DFT results

TiFe [Pm-3m] / HSE06+D3 / formation energy from the elements -0.14 eV atom⁻¹ [lab value: formation enthalpy -45 kJ/mol (at 298 K, by solution calorimetry)]